Q: What does DFT-r2SCAN give for Pb4SSeTe2 in Imma?
A: The mean atomic volume is 31.3 Å³/atom.

Task: estimate the DFT-r2SCAN result for YCoSi2 in Cmcm.
Answer: mean atomic volume 16.1 Å³/atom

Task: estimate the DFT-HSE06 result for RaPtCl6 in R-3m (biaxial ε∥ = -0.75%, (0001) plane).
Answer: mean atomic volume 27.3 Å³/atom

Q: What does DFT-r2SCAN give for Ga3AlAs4 in Cm?
A: The mean atomic volume is 22.8 Å³/atom.

Task: estimate the DFT-PBEsol result for In2Al5Sb6As in R3m.
Answer: mean atomic volume 29.8 Å³/atom

Q: What does DFT-HSE06 give for AgMgPS2O2 in C2?
A: The mean atomic volume is 19.1 Å³/atom.

Q: What does DFT (LDA) give for C4H3F2N in Pbca?
A: The mean atomic volume is 9.2 Å³/atom.
Experimentally, it has a volume of 10.40 Å³/atom (120 K, diffraction).

Q: What does SevenNet-l3i5 (machine-learned potential) give for aluminum orthoniobate (AlNbO4) in Cmcm?
A: The mean atomic volume is 12.3 Å³/atom.

Q: What does OFR2 give for uranium trisilicide (USi3) in Pm-3m (biaxial ε∥ = +0.5%, (001) plane)?
A: The mean atomic volume is 16.0 Å³/atom.
Experiment gives unstrained USi3 (Pm-3m) a volume of 16.36 Å³/atom (diffraction).

Task: estimate the r2SCAN+D3(BJ) result for GaSCl in Amm2.
Answer: mean atomic volume 25.8 Å³/atom

Q: What does HSE03 give for Ti4IrNi3 in R-3m?
A: The mean atomic volume is 13.7 Å³/atom.

Q: What does DFT-r2SCAN give for B2 plutonium monosulphide?
A: The mean atomic volume is 20.7 Å³/atom.
Measurements on PuS (Fm-3m) find a volume of 21.27 Å³/atom (diffraction).

Q: What does DFT-PBEsol give for K3CrO8 in I-42m?
A: The mean atomic volume is 14.1 Å³/atom.
In experiments on it, the volume is 14.14 Å³/atom (173 K, diffraction).

Task: estimate the BEEF-vdW result for CdHgSeTe in P3m1.
Answer: mean atomic volume 34.5 Å³/atom

Task: estimate the DFT-HSE06 result for Hf2Ti4NiSb in Pm (biaxial ε∥ = -0.8%, (100) plane).
Answer: mean atomic volume 17.4 Å³/atom

Q: What does PET-OMAD-S (machine-learned potential) give for Al3B5P5As3 in P3m1?
A: The mean atomic volume is 15.3 Å³/atom.

Task: estimate the PET-OMat-S (machine-learned potential) result for Sc2In2Al3Sb7 in Cm (remark: doubtful: it relaxed to a cell whose proportions differ from the given one's by over 8%).
Answer: mean atomic volume 26.6 Å³/atom

Q: What does r2SCAN+rVV10 give for Zr4Ni4Si3Ge in Pm?
A: The mean atomic volume is 14.9 Å³/atom.

Task: estimate the PET-MAD-S 1.6 (machine-learned potential) result for Ti2RuNiBi2 in I-42d (biaxial ε∥ = -0.8%, (001) plane).
Answer: mean atomic volume 19.0 Å³/atom

Q: What does r2SCAN+rVV10 give for Sn3Ti2Se7Te3 in P3m1?
A: The mean atomic volume is 26.6 Å³/atom.

Q: What does DFT-HSE06 give for CaLiGa3 in I-4m2 (under uniaxial strain of -3% in the [100] direction)?
A: The mean atomic volume is 19.6 Å³/atom.

Q: What does DFT-PBEsol give for NbFe4Rh in F-43m (magnetic configuration: parallel)?
A: The mean atomic volume is 12.1 Å³/atom.

Task: estimate the DFT-r2SCAN result for Ti2CoNiSi2 in R3m (+1% biaxial strain in the (0001) plane).
Answer: mean atomic volume 14.6 Å³/atom

Q: What does DFT-PBEsol give for Al3O in P6_322?
A: The mean atomic volume is 13.5 Å³/atom.